First-principles data

GGA-PBE run on Cu2InAlSe4 [P-3m1], +0.75% [11-20] uniaxial strain finished: mean electron mass = 0.13 electron masses
GGA-PBEsol run on ordered Si0.375Ge0.625 [P-43m] finished: mean electron mass = 0.10 electron masses
GGA-PBEsol run on ordered Ta0.4Nb0.6C [C2/m] finished: volume = 11.0 Å³ per atom
GGA-PBE run on GaAl2NAs2 [P3m1] finished: lowest optical phonon at the zone centre (negative if imaginary) = 59.45 cm⁻¹
HSE06@PBE run on AlTaO4 [P-4m2] finished: calculated band gap = 5.10 eV
PET-MAD-S 1.6 (machine-learned potential) run on PbZn5STe5 [P3m1] finished: volume = 29.3 Å³ per atom
GGA-PBEsol run on InAl3As4 [Amm2], -0.5% biaxial strain in the (010) plane finished: longest distance from Al to its first shell of neighbours = 2.495 Å, strain normal to the (010) plane = 0.339 %
PBEsol+SOC run on LiAgCl2 [P4/mmm] finished: mean electron mass = 0.30 electron masses
PBE+D2 run on wurtzite aluminum nitride, -2% [0001] uniaxial strain finished: mean electron mass = 0.30 electron masses
DFT-LDA run on ReMoS2Te2 [P3m1] (remark: doubtful: it includes the strain energy of another functional's geometry) finished: energy of formation = -0.34 eV per atom
GGA-PBEsol run on SrPbHf2O6 [Amm2] finished: calculated smallest direct gap = 3.532 eV
PET-OMAD-S (machine-learned potential) run on h-MgO [P63/mmc] finished: shear modulus (Hill average) = 57.59 GPa, Young's modulus (Hill average) = 150.3 GPa, energy relative to the rocksalt structure = 67.18 meV/atom [expt.: MgO (Fm-3m): Young's modulus 303.4 GPa (ceramic); MgO (periclase, Fm-3m): shear modulus 131 GPa (298 K, VRH aggregate from single-crystal moduli)]
DFT-LDA run on aluminum phosphide [P63mc], under 10 GPa (remark: without LO-TO splitting) finished: top optical phonon = 489 cm⁻¹
optB88-vdW run on Mg4SnSiO8 [F-43m] finished: Poisson's ratio (Hill average) = 0.273, longitudinal speed of sound in a polycrystal = 7.915 km/s, transverse speed of sound in a polycrystal = 4.426 km/s, elastic Debye temperature = 663.5 K
rev-vdW-DF2 run on GeSc2Se2Te2 [R3m] finished: volume = 27.1 Å³ per atom
PET-MAD-S 1.6 (machine-learned potential) run on K2PbWF12 [Cmmm] finished: lowest optical phonon at the zone centre (negative if imaginary) = -50.53 cm⁻¹
GGA-PBE run on MnCoOS [Cm] finished: volume = 13.7 Å³ per atom
GGA-PBE run on monoclinic WO3 [P21/c], +0.8% uniaxial strain along [001] finished: lattice constant c = 7.932 Å [expt.: WO3 (monoclinic, P21/c): a = 7.297, b = 7.528, c = 7.68 Å (powder, P21/n setting, XRD Rietveld refinement, on the paper's own axes)]
GGA-PBEsol run on CaMnSSe [Cm] finished: mean electron mass = 0.61 electron masses
GGA-PBEsol run on zinc-blende copper(I) chloride [F-43m], -0.75% (110) biaxial strain finished: energy relative to the unstrained cell = 0.295 meV/atom, mean in-plane stress, positive in tension = -0.319 GPa
SevenNet-0 (machine-learned potential) run on SnPb2SeTe2 [P-3m1], +1.2% [11-20] uniaxial strain finished: energy relative to the unstrained cell = 0.633 meV/atom, uniaxial stress, positive in tension = 0.510 GPa
GGA-PBEsol run on SnSi2O6 [C222], +3% strain along the [010] axis, no transverse cell relaxation finished: mean distance to the nearest neighbour = 1.660 Å, shortest distance from O to its first shell of neighbours = 1.622 Å, longest distance from O to its first shell of neighbours = 1.629 Å
r²SCAN run on ZrTa2C3 [P21/m] finished: density of states within about 0.4 eV of the Fermi level = 0.273 states/eV per atom
SevenNet-l3i5+D3(BJ) (machine-learned potential) run on lanthanum dititanate [Cmc21], -1.5% (010) biaxial strain finished: energy relative to the unstrained cell = 6.251 meV/atom, mean in-plane stress, positive in tension = -5.445 GPa
r2SCAN+rVV10 run on ordered In0.5Ga0.5S [P63mc] finished: bulk modulus = 33 GPa
GGA-PBE run on FeCoNi2B4 [Pm], -1.2% [100] uniaxial strain finished: density of states within about 0.2 eV of the Fermi level = 0.429 states/eV per atom, energy relative to the unstrained cell = 1.261 meV/atom, uniaxial stress, positive in tension = -4.347 GPa
PBE+D3(BJ) run on 1T-hafnium disulfide, -1% [1-100] uniaxial strain finished: mean transverse strain = 0.168 %
r²SCAN run on lime (calcium oxide) (remark: without LO-TO splitting) finished: top optical phonon = 292 cm⁻¹ [expt.: highest zone-centre phonon 295 cm⁻¹ (infrared dielectric response)]
RPBE run on Cr2CoGa [Fm-3m], under 6 GPa finished: density of states within about 0.2 eV of the Fermi level = 1.117 states/eV per atom, mean Fermi velocity = 1.856 10⁵ m/s, spin polarisation near the Fermi level = 63.71 %, largest spin moment on one atom = 2.279 μB
GGA-PBEsol run on B20 ruthenium monosilicide finished: volume = 12.9 Å³ per atom
GGA-PBE run on ordered Hf0.5Ti0.5O2 [P21/m] finished: energy of formation = -3.25 eV per atom [expt.: HfTiO4 (orthorhombic alpha-PbO2 type, disordered, Pbcn): formation enthalpy -2034 kJ/mol (powder, 298 K, oxide-melt solution calorimetry with tabulated oxide enthalpies)]
GGA-PBEsol run on HfZrO4 [P21], -2.4% biaxial strain in the (001) plane finished: energy relative to the unstrained cell = 18.18 meV/atom, mean in-plane stress, positive in tension = -10.43 GPa